Calculated properties

Formula & Symmetry & Case & Functional & Remark & Result & measured \\
\hline
Ga$_{3}$AlP$_{3}$N & Pm, #6 & - & PBE0-1/3 & - & calculated band gap 2.0 eV & - \\
NbFe$_{2}$In & Fm$\bar{3}$m, #225 & - & PBEsol & - & density of states within about 0.2 eV of the Fermi level 0.325 states/eV per atom; mean Fermi velocity 1.676 10⁵ m/s; shear modulus (Hill average) 104.4 GPa; Young's modulus (Hill average) 269.1 GPa; elastic constant C11 342.1 GPa; elastic constant C12 148.2 GPa & - \\
ZrTaC & R3m & on the lattice of TiTaC & HSE06 & - & calculated band gap 0.0 eV & - \\
Ge$_{2}$N$_{2}$O & Cmc2$_{1}$, #36 & - & HSE06 & - & calculated band gap 4.5 eV & - \\
Ru$_{5}$Ni & P$\bar{6}$m2, #187 & at 20 GPa & LDA & - & density of states within about 0.2 eV of the Fermi level 0.866 states/eV per atom & - \\
Be2CdZnTe4 & P3m1 & - & PBEsol+U & - & bulk modulus 50 GPa & - \\
InSn & I4$_{1}$/amd, #141 & - & vdW-DF-cx & - & density of states within about 0.2 eV of the Fermi level 0.500 states/eV per atom; mean Fermi velocity 11.52 10⁵ m/s & - \\
LaCuP & P6$_{3}$/mmc, #194 & - & r2SCAN & - & Drude plasma energy (mean over directions) 3.240 eV; Drude plasma energy (in the basal plane) 3.571 eV; Drude plasma energy (along c) 2.446 eV; resistivity times mean free path, ρλ (mean over directions) 16.36 10⁻¹⁶ Ω m²; resistivity times mean free path, ρλ (in the basal plane) 14.26 10⁻¹⁶ Ω m²; resistivity times mean free path, ρλ (along c) 23.20 10⁻¹⁶ Ω m² & - \\
NaAgIn$_{2}$Se$_{3}$Te & P1, #1 & - & SevenNet-l3i5 (machine-learned potential) & - & volume 32 Å³ per atom & - \\
CdHg$_{2}$Zn$_{2}$Te$_{5}$ & R3m, #160 & - & HSE06 & - & calculated smallest direct gap 0.870 eV & - \\
LaCo2Sn2B & P4/mmm & - & PBEsol & doubtful: it relaxed to a cell whose proportions differ from the given one's by over 8% & formation energy -0.3 eV per atom & - \\
hexagonal HfB$_{2}$ & - & -1.5% uniaxial strain along [11-20] & rev-vdW-DF2 & - & volume 10 Å³ per atom & unstrained HfB2 (P6/mmm): volume = 9.90 Å³/atom (diffraction) \\
GaAl$_{7}$N$_{8}$ & Cmmm, #65 & - & HSE06+BSE & - & refractive index at 589 nm with excitons 2.357 & - \\
Cs$_{2}$NaFeCl$_{6}$ double perovskite & - & - & r2SCAN & - & largest spin moment on one atom 4.072 μB & ordered moment = 3.4 μB (for Fe, 1.5 K, neutron powder diffraction) \\
TiSiO$_{4}$ & I$\bar{4}$, #82 & - & PBEsol & - & bulk modulus 106 GPa & - \\
Na$_{2}$YInO$_{4}$ & P2/m, #10 & - & SevenNet-l3i5 (machine-learned potential) & - & shear modulus (Hill average) 48.35 GPa; Young's modulus (Hill average) 121.8 GPa; Poisson's ratio (Hill average) 0.259; longitudinal speed of sound in a polycrystal 5.569 km/s; transverse speed of sound in a polycrystal 3.176 km/s; elastic Debye temperature 440.4 K & - \\
Si$_{3}$C & R3m, #160 & at 10 GPa & HSE06 & doubtful: the result may owe much to the strain of another method's geometry & density of states within about 0.2 eV of the Fermi level 0.178 states/eV per atom; mean Fermi velocity 9.149 10⁵ m/s & - \\
Al3BN4 & P-43m & at 6 GPa & r2SCAN & - & static dielectric constant 9 & - \\
Ca$_{2}$HfS$_{4}$ & I4/mmm, #139 & - & AM05 & - & formation energy -1.6 eV per atom & - \\
CaZn$_{2}$SiAs & I4mm, #107 & - & r2SCAN+rVV10 & - & density of states within about 0.2 eV of the Fermi level 0.302 states/eV per atom & - \\
W$_{2}$Ru & Cmmm, #65 & - & PBEsol+DMFT & - & largest lasting moment of a d shell in the paramagnet 0.131 μB; largest instantaneous moment of a d shell 1.535 μB; mass enhancement of the quasiparticles 1.070 & - \\
In$_{4}$BiP$_{3}$ & P$\bar{4}$3m, #215 & - & BLYP & - & volume 32 Å³ per atom & - \\
TaCu & P$\bar{6}$m2, #187 & - & PBEsol & - & elastic constant C13 95.27 GPa; elastic constant C33 312.3 GPa; elastic constant C44 57.48 GPa; Drude plasma energy (mean over directions) 5.383 eV; Drude plasma energy (in the basal plane) 5.471 eV; Drude plasma energy (along c) 5.202 eV & - \\
FeCoS$_{2}$ & P$\bar{4}$m2, #115 & - & rVV10 & - & formation energy -0.5 eV per atom & - \\
Al7P2As3Sb2 & R3m & -1.5% biaxial strain in the (10-10) plane & HSE06 & - & calculated smallest direct gap 1.182 eV; energy relative to the unstrained cell 5.090 meV/atom; mean in-plane stress, positive in tension -2.304 GPa & - \\
OsO$_{4}$ & I$\bar{4}$2m, #121 & at 8 GPa & r2SCAN+rVV10+SOC & - & volume 12 Å³ per atom & OsO4 (C2) at ambient pressure: volume = 16.43 Å³/atom (diffraction) \\
CdI2-type SiS$_{2}$ & - & - & rev-vdW-DF2 & - & volume 18 Å³ per atom & SiS2 (I-42d): volume = 21.34 Å³/atom (diffraction) \\
AuRhSe$_{2}$ & R$\bar{3}$m, #166 & - & HSE06 & - & volume 22 Å³ per atom & - \\
LiRhS$_{2}$ & P$\bar{3}$m1, #164 & +3% shear strain between [0001] and [1-100] & r2SCAN+D3(BJ) & - & energy relative to the unstrained cell 1.628 meV/atom; shear stress 1.128 GPa & - \\
W2N & P63/mmc & +4.5% biaxial strain in the (10-10) plane, other dimensions held & HSE06 & - & calculated band gap 0.0 eV & - \\
CuPN$_{2}$ & I$\bar{4}$2d, #122 & - & PBEsol & - & volume 9 Å³ per atom & - \\
InAu$_{2}$Bi & Pm, #6 & at 8 GPa & r2SCAN & - & lowest optical phonon at the zone centre (negative if imaginary) 27.48 cm⁻¹ & - \\